Rh3Te2 (space group Cmcm) | r2SCAN meta-GGA | formation enthalpy -0.28 eV per atom
Y5Ge3 (space group P6_3/mcm) | r2SCAN meta-GGA | formation enthalpy -0.93 eV per atom; vs measured: formation enthalpy -719 kJ/mol (give or take 0.052, at 298 K)
Y4Ge3 (space group I-43d) | GGA-PBEsol | formation enthalpy -0.94 eV per atom
Ho2Cu4GaSi3 (space group P4mm) | r2SCAN meta-GGA | formation enthalpy -0.59 eV per atom